Compound & Symmetry & Case & Functional & Remark & Result & measured \\
\hline
Sr2FeO3Br & P4/nmm & - & r²SCAN+U+rVV10 and HSE06 & - & static dielectric constant ε_0 13.6 & - \\
Ag₂AlBS₄ & I4̄, No. 82 & negative charge carriers (e⁻) & r²SCAN+SOC & - & maximum power factor per unit relaxation time (PF/τ) for Seebeck magnitudes ≥ 100 μV/K at 300 K 2.2 ×10¹⁰ W/(m K² s); maximum power factor per unit relaxation time (PF/τ) for Seebeck magnitudes ≥ 100 μV/K at 600 K 12 ×10¹⁰ W/(m K² s) & - \\
Zn₃BeO₄ (zinc beryllium oxide) & Pmn2₁, No. 31 & - & r2SCAN & - & hole Fröhlich mass 1.9 mₑ; Frohlich mass (electron) 0.30 mₑ & - \\
Cu₂Ga₂TeS₃ & C2, No. 5 & negative charge carriers (e⁻) & HSE06+SOC & - & thermopower S with 1e+18 carriers/cm³ at 600 K -366 μV/K; thermopower S with 1e+19 carriers/cm³ at 600 K -182 μV/K; thermopower S with 1e+20 carriers/cm³ at 600 K -61 μV/K & - \\
NiSeO₄ & Cmcm, No. 63 & - & r²SCAN+U & - & mass-specific isochoric heat capacity at 298 K 0.536 J g⁻¹ K⁻¹ & - \\
Ag₂GaAlO₄ (silver gallium aluminum oxide) & I4̄, No. 82 & negative charge carriers (e⁻) & HSE06+SOC & - & thermopower S with 1e+18 carriers/cm³ at 900 K -495 μV/K; thermopower S with 1e+19 carriers/cm³ at 900 K -300 μV/K; thermopower S with 1e+20 carriers/cm³ at 900 K -126 μV/K & - \\
CoBO₃ & R3̄c, No. 167 & - & r²SCAN+U & without LO-TO splitting & highest phonon wavenumber at q = 0 (without LO–TO splitting) 1290 cm⁻¹ & - \\
FeB-type HfSi & Pnma, No. 62 & - & r2SCAN & - & Hf root mean square displacement (1D RMSD) at 0 K 0.028 Å; Si root mean square displacement (1D RMSD) at 0 K 0.044 Å & - \\
Ba₂H₂Se & P3̄m1, No. 164 & 300 K & r²SCAN+rVV10 & - & phononic part of the thermal conductivity for heat flow along the crystallographic a axis 8.7 W/m·K; phonon thermal conductivity along b 8.7 W/m·K; lattice thermal conductivity along the c axis 8.1 W/m·K & - \\
Bi₄SnTe₇ (bismuth tin telluride) & P3̄m1, No. 164 & - & r²SCAN+SOC & The undoped crystal's own electrons and holes change the coefficient by 10 μV/K or more up to 10¹⁹ per cm³ at 300 K, up to 10²⁰ at 600 K and up to 10²⁰ at 900 K, and the second set's often at heavier doping and lower temperature too. Those values, of which some even have their sign reversed, hang on the gap, and on giving electrons and holes the same relaxation time. r2SCAN usually makes a gap too narrow. HSE06 gives these bands a gap of 0.06 eV & conductivity-to-relaxation-time ratio (undoped, a direction, 300 K) 1.7 ×10¹⁸ per Ω m s; conductivity-to-relaxation-time ratio (undoped, a direction, 600 K) 5.2 ×10¹⁸ per Ω m s; conductivity-to-relaxation-time ratio (undoped, a direction, 900 K) 9.1 ×10¹⁸ per Ω m s & - \\
MgP₂ (magnesium phosphide) & P4₃2₁2, No. 96 & negative charge carriers (e⁻) & r²SCAN+SOC & - & peak relaxation-time-normalized power factor at 300 K 5.6 ×10¹⁰ W/(m K² s); peak relaxation-time-normalized power factor at 600 K 14 ×10¹⁰ W/(m K² s); peak relaxation-time-normalized power factor at 900 K 24 ×10¹⁰ W/(m K² s) & - \\
diopside (CaMgSi2O6) & C2/c & at 600 K & r2SCAN & - & intragranular κ_lat along the a axis (grain size 100 nm) 3.0 W/m·K; b-axis lattice thermal conductivity of a single 100 nm grain 2.7 W/m·K; grain-interior phonon thermal conductivity parallel to c at 100 nm grain size 5.2 W/m·K & - \\
LaMoO₄ (lanthanum molybdenum oxide) & Cmcm, No. 63 & 600 K & r²SCAN+U & - & intragranular κ_lat along the a axis (grain size 100 nm) 3.8 W/m·K; b-axis lattice thermal conductivity of a single 100 nm grain 1.3 W/m·K; grain-interior phonon thermal conductivity parallel to c at 100 nm grain size 1.8 W/m·K & - \\
wurtz-kesterite Li₂CoSnS₄ & - & - & r2SCAN & - & volume per atom 21.2 A^3/atom & volume = 21.15 Å³/atom (296 K, diffraction) \\
Ba₃Al₁₀GeO₂₀ & C2/m, No. 12 & 600 K & r2SCAN & - & cubic-to-harmonic force ratio in percent at classical thermal displacements 19; four-phonon share of heat-carrying phonon scattering in per cent 11; wave-like tunneling share of κ_L in percent 30 & - \\
Sr2ZnAs2 & Cmc21 & - & r²SCAN+rVV10 & - & Sr root mean square displacement (1D RMSD) at 298 K 0.104 Å; Zn root mean square displacement (1D RMSD) at 298 K 0.116 Å; As root mean square displacement (1D RMSD) at 298 K 0.095 Å & - \\